DFT results

Task: estimate the PBEsol result for Heusler FeCo2Ge [Fm-3m] (-0.8% uniaxial strain along [111]).
Answer: volume per atom 11 Å^3/atom

Q: What does LDA give for trigonal AgCl6RbSn [P312]?
A: The C33 is 12.74 GPa, the C44 is 9.21 GPa, the Poisson's ratio (Hill) is 0.389, the aggregate compressional wave velocity V_P is 2.592 km/s, the transverse elastic wave velocity in the polycrystal is 1.107 km/s and the elastic Debye temperature θ_D is 120.8 K.

Q: What does TM give for tetragonal GeMg2SiSr2 [P4mm] ([110] axis strained uniaxially by -1.5%)?
A: The theoretical band gap is 0.0 eV.

Q: What does GFN1-xTB (tight binding) give for 4H hexagonal elemental silver (-1% (0001) biaxial strain) (remark: without LO-TO splitting)?
A: The maximum zone-center phonon frequency (no LO-TO splitting) is 160 cm-1.

Task: estimate the r2SCAN result for PdPtBr6 [R-3].
Answer: volume per atom 26 Å^3/atom

Q: What does LDA give for trigonal O6TeTiZn [P312] (remark: doubtful)?
A: The orientationally averaged effective hole mass (harmonic average) is 2.669 m_0.

Q: What does HSE06 give for ilmenite zinc tin trioxide (+1.5% (0001) biaxial strain)?
A: The theoretical band gap is 3.2 eV.
When unstrained ZnSnO3 (R-3) is measured, the band gap is 3.7 eV (powder, optical absorption).

Q: What does optB88-vdW give for cubic B3Ba4LiN6 [Im-3m]?
A: The volume per atom is 17 Å^3/atom.

Q: What does HSE12s give for L12 NiAu3 [Pm-3m] (remark: doubtful)?
A: The density of electronic states g(E) within roughly 0.2 eV on either side of the Fermi level is 0.292 states/eV per atom and the avg. Fermi velocity v_F is 9.090 10⁵ m/s.

Task: estimate the HSE06 result for TiRu2Ni [P4/mmm].
Answer: volume per atom 13 Å^3/atom

Q: What does HSE12s give for cubic CuHf3N4 [Pm-3m]?
A: The incompressibility is 270 GPa.

Task: estimate the HSE06 result for YIrH6 [R-3m].
Answer: elastic Debye temperature θ_D 427.8 K

Q: What does r2SCAN give for hexagonal caesium auride [P-6m2]?
A: The volume per atom is 47 Å^3/atom.
Measurements on CsAu (Pm-3m) find a volume of 38.71 Å³/atom (diffraction).

Task: estimate the r²SCAN+D3(BJ)-ATM result for tetragonal CaN4SrZr2 [P4mm].
Answer: lowest zone-center optical phonon frequency (negative if imaginary) -78.42 cm-1, mean high-frequency relative permittivity 6.281 and zero-frequency electronic refractive index (directional average) 2.506

Task: estimate the r2SCAN result for β-strontium dibromide (remark: doubtful: two programs disagree under PBEsol).
Answer: ρ_calc 4.039 g/cm3
Experiment gives SrBr2 (P4/n) a density of 4.2 g/cm³ (297 K).

Q: What does SCAN give for GeSi3C3Sn [Amm2]?
A: The density of electronic states g(E) within roughly 0.2 eV on either side of the Fermi level is 0.081 states/eV per atom.

Q: What does LDA+U give for tetragonal Mo2O4Sr [I4_1/amd]?
A: The theoretical band gap is 1.7 eV.

Q: What does r2SCAN give for A15 GeTa3 [Pm-3n]?
A: The ρ_calc is 15.00 g/cm3, the average nearest-neighbor distance is 2.649 Å, the unit cell dimension a is 5.146 Å and the average distance from the Ta site to its 14 nearest neighbors is 2.990 Å.
Experimentally, GeTa3 (Fe3P type, I-4) has a density of 14.83 g/cm³ (X-ray density, X-ray powder diffraction).

Task: estimate the mBJ result for monoclinic CdKNaO2 [C2/m] (lattice parameters set to RbNaCdO2 values).
Answer: theoretical band gap 3.1 eV

Task: estimate the vdW-DF3-opt2 result for monoclinic Sc6SiSn2Te3 [C2/m] (under 0.5 GPa).
Answer: density of electronic states g(E) within roughly 0.4 eV on either side of the Fermi level 0.316 states/eV per atom

Q: What does B3PW91 give for monoclinic LuN3W [P2_1/m]?
A: The theoretical direct gap E_g,dir is 2.515 eV.

Q: What does r²SCAN+D4 give for monoclinic Ag4C2O3S3 [Pm]?
A: The theoretical band gap is 1.7 eV.

Task: estimate the r2SCAN result for tetragonal AlCo2Ni [P4/mmm] (under 12 GPa).
Answer: unit cell dimension a 3.373 Å, c 3.741 Å, ρ_calc 7.940 g/cm3, average nearest-neighbor distance 2.385 Å, shortest bond length from Ni to its first coordination sphere 2.385 Å and maximum distance from Ni to its first-shell neighbors 2.519 Å

Q: What does PBEsol give for CdZnAl2In2O8 [Cm]?
A: The G_VRH is 40.84 GPa, the Young's modulus E in the Hill approximation is 112.9 GPa, the highest Γ-point phonon frequency of the simulation cell is 706.4 cm-1, the energy of mixing ΔE_mix (reference states: CdZnIn4O8 and CdZnAl4O8, both in space group R3m) is 71.59 meV/atom, the Poisson's ratio (Hill) is 0.382 and the aggregate compressional wave velocity V_P is 5.968 km/s.

Task: estimate the PET-MAD-S 1.6 (machine-learned potential) result for rhombohedral InPd5 [R32].
Answer: volume per atom 16 Å^3/atom

Q: What does BEEF-vdW give for rhombohedral Au3S3TaTe [R3m]?
A: The theoretical direct gap E_g,dir is 1.337 eV.

Q: What does PBEsol give for monoclinic AsCa2Mg2P3Sr2 [Cm]?
A: The volume per atom is 25 Å^3/atom.

Task: estimate the LDA result for Na3H2F [I4/mmm].
Answer: volume per atom 12 Å^3/atom

Q: What does PET-MAD-S 1.6 (machine-learned potential) give for tetragonal AlBTi2Zr [P4/mmm]?
A: The E_form is -0.4 eV/atom.

Q: What does PET-MAD-S 1.6+D3(BJ) (machine-learned potential) give for trigonal scandium sesquitelluride [P-3m1]?
A: The volume per atom is 30 Å^3/atom.
In the lab, Sc2Te3 (Fddd) shows a volume of 29.41 Å³/atom (298 K, diffraction).

Task: estimate the HSE06 result for NiAs-type ScTe [P63/mmc].
Answer: density of electronic states g(E) within roughly 0.2 eV on either side of the Fermi level 0.538 states/eV per atom and avg. Fermi velocity v_F 3.649 10⁵ m/s

Q: What does HSE06 give for monoclinic Ge4MoTi [C2/m]?
A: The volume per atom is 15 Å^3/atom.